| crystal | symmetry | case | functional | result | experiment |
|---|---|---|---|---|---|
| HgCdO2 | C2/m | - | r²SCAN+SOC | valence spin splitting 0.00 meV; valence spin splitting coefficient α 0.00 eV Å; conduction spin splitting 0.00 meV; conduction spin splitting coefficient α 0.00 eV Å | - |
| orthorhombic Sr2Au | No. 58 | - | DFT-r2SCAN | field gradient Vzz (Sr) 4.97 ×10²¹ V/m²; field gradient's asymmetry (Sr) 0.82; quadrupole coupling size (Sr) 36.7 MHz; highest NQR line (Sr) 5.76 MHz | - |
| monoclinic Nd2CoPtO6 | No. 14 | - | r²SCAN+U | mean electron effective mass 2.80 m_e | - |
| cubic MnIrZn2 | No. 225 | - | DFT-r2SCAN | mean Bader charge (Mn) 0.76 e; mean Bader charge (Ir) -1.29 e; mean Bader charge (Zn) 0.27 e | - |
| orthorhombic CsNa2NpO5 | No. 71 | Mössbauer hyperfine parameters of 237Np | DFT-r2SCAN | isomer shift against NpAl2 (Np) -81 mm/s; quadrupole coupling (Np) -98.92 mm/s; field gradient Vzz (Np) -50.6 ×10²¹ V/m²; field gradient's asymmetry (Np) 0.07 | - |
| triclinic FeCr2TiO6 | No. 1 | - | r²SCAN+U | site moments (Fe) -3.34 μB | - |
| monoclinic Au2Zn4Ga | No. 12 | - | DFT-r2SCAN | unscreened plasma energy of free electrons 6.67 eV; least unscreened plasma energy over polarisations 6.04 eV; lowest plasmon 11.93 eV; plasmonic quality −ε1/ε2 at 633 nm 0.43; sunlight absorbed by an opaque piece 27 %; daylight through a 10 nm film 14 % | - |
| cubic Fr2NaPuCl6 | No. 225 | - | r²SCAN+U | mean Bader charge (Fr) 0.90 e; mean Bader charge (Na) 0.89 e; mean Bader charge (Pu) 2.05 e; mean Bader charge (Cl) -0.79 e | - |
| hexagonal Ti2NbB6 | No. 191 | - | DFT-r2SCAN | field gradient Vzz (Ti) 1.74 ×10²¹ V/m²; field gradient's asymmetry (Ti) 0.00; quadrupole coupling size (Ti) 10.4 MHz; highest NQR line (Ti) 2.22 MHz; field gradient Vzz (Nb) 5.07 ×10²¹ V/m²; field gradient's asymmetry (Nb) 0.00 | - |
| C16H13BrFN3O2S | P-1 | - | r²SCAN+rVV10 | field gradient Vzz (S) 5.53 ×10²¹ V/m²; field gradient's asymmetry (S) 0.35; quadrupole coupling size (S) 9.28 MHz; highest NQR line (S) 4.73 MHz; field gradient Vzz (Br) 72.8 ×10²¹ V/m²; field gradient's asymmetry (Br) 0.06 | - |
| tetragonal ScPd4In3 | No. 139 | - | DFT-r2SCAN | colour CIELAB (L*) 77; colour CIELAB (a*) -1; colour CIELAB (b*) 4; colour CIELAB (C*) 4 | - |
| orthorhombic Co2Mn3O8 | No. 31 | - | r²SCAN+U shifted to the HSE06 gap | calculated onset above band gap 0.08 eV; onset of direct absorption at 10 per μm 2.70 eV; direct absorption at 589 nm 0.00 per μm; efficiency of an ideal solar cell 0.5 μm thick by direct absorption 13.1 % | - |
| NdZnTl | P63/mmc | - | DFT-r2SCAN | bulk modulus 66 GPa | - |
| monoclinic SrSbF | No. 11 | - | r²SCAN+rVV10 | quadrupole coupling size (Sb) 612 MHz; highest NQR line (Sb) 183 MHz; field gradient Vzz (F) -0.97 ×10²¹ V/m²; field gradient's asymmetry (F) 0.09 | - |
| orthorhombic PtSc6S4 | No. 63 | - | DFT-r2SCAN | mean Bader basin volume (Pt) 36.8 Å³; mean Bader basin volume (Sc) 11.8 Å³; mean Bader basin volume (S) 24.5 Å³ | - |
| monoclinic Ca5PdO6 | No. 12 | - | DFT-HSE06 | calculated band gap 3.1 eV | - |
| monoclinic AcIrH4 | No. 15 | - | r²SCAN shifted to the HSE06 gap+SOC | refractive index at 589 nm (at 36° from a) 2.93; refractive index at 589 nm (along b) 3.11; refractive index at 589 nm (at 21° from c) 4.10 | - |
| tetragonal RbMnBi | No. 129 | - | DFT-r2SCAN | mean field temperature 691 K; Curie Weiss temperature -1020 K; magnon bandwidth 75 meV; slowest magnon speed 4.6 km/s | - |
| orthorhombic CuHfSn2S5 | No. 36 | - | DFT-r2SCAN | resistivity times mean free path along worst axis 119 ×10⁻¹⁶ Ω m² | - |
| triclinic C15H10BBrF2N2 | No. 2 | - | r²SCAN+rVV10 | nearest neighbours (C–H) 1.08 Å; nearest neighbours (C–N) 1.34 Å; nearest neighbours (C–C) 1.38 Å; nearest neighbours (B–F) 1.39 Å; nearest neighbours (C–Br) 1.90 Å | - |
| tetragonal La2Ag3In4Ga | No. 115 | - | DFT-r2SCAN | nearest neighbours (Ag–In) 2.65 Å; nearest neighbours (In–Ga) 2.75 Å; nearest neighbours (La–In) 3.48 Å | - |
| La2MgPt6B | R-3m | - | DFT-r2SCAN | electrons per atom (filled shells, B 2p) 2.7; band centre from the Fermi level (filled shells, B 2p) -5.34 eV | - |
| trigonal KNaTeBr6 | No. 149 | - | r²SCAN+rVV10 | electron density of states mass 3.2 m_e; effective density of conduction states at 300 K 1.4e+20 per cm³; distance to the next conduction band 0.13 eV; hole mass 5.3 m_e; hole density of states mass 6.8 m_e; effective density of valence states at 300 K 4.5e+20 per cm³ | - |
| tetragonal SrLa2MgRu | No. 123 | - | DFT-r2SCAN | quadrupole coupling size (Mg) 15.8 MHz; highest NQR line (Mg) 4.74 MHz; field gradient Vzz (Ru) -16.8 ×10²¹ V/m²; field gradient's asymmetry (Ru) 0.00; quadrupole coupling size (Ru) 187 MHz; highest NQR line (Ru) 56.2 MHz | - |
| hexagonal LaY2Si6 | No. 191 | - | DFT-r2SCAN | electrons per atom (filled shells, La 5d) 2.4; band centre from the Fermi level (filled shells, La 5d) -3.01 eV; electrons per atom (filled shells, La 4f) 0.2; band centre from the Fermi level (filled shells, La 4f) -1.34 eV; electrons per atom (filled shells, Y 4d) 2.2; band centre from the Fermi level (filled shells, Y 4d) -2.77 eV | - |
| Mg3Rh2CuIn3 | P-62m | - | DFT-r2SCAN | interband ε2 (3 eV) 11; interband ε2 (5 eV) 4.9 | - |
| tetragonal Mg4Rh3Cu | No. 139 | - | DFT-r2SCAN | nearest neighbours (Mg–Rh) 2.65 Å; nearest neighbours (Mg–Cu) 2.70 Å | - |
| tetragonal Mn2FeZn | No. 99 | - | DFT-r2SCAN | interband ε2 (3 eV) 12; interband ε2 (5 eV) 7.5 | - |
| monoclinic CsTaV2O8 | No. 11 | - | DFT-r2SCAN | electrons per atom (filled shells, Cs 5p) 6.0; band centre from the valence band top (filled shells, Cs 5p) -5.66 eV; electrons per atom (filled shells, Ta 5d) 2.3; band centre from the valence band top (filled shells, Ta 5d) -3.59 eV; electrons per atom (filled shells, V 3d) 2.9; band centre from the valence band top (filled shells, V 3d) -2.93 eV | - |
| CuMnIn4S8 | R3m | - | DFT-r2SCAN | net magnetic moment 0.3 μB/atom | - |
| 2H-CuGaO2 | - | - | DFT-r2SCAN | bulk modulus 175 GPa | CuGaO2 (delafossite, R-3m): bulk modulus 202 GPa (powder) |
| orthorhombic CaPtAg | No. 74 | - | DFT-r2SCAN | permittivity at 633 nm (ε1) -6.7; permittivity at 633 nm (ε2) 13 | - |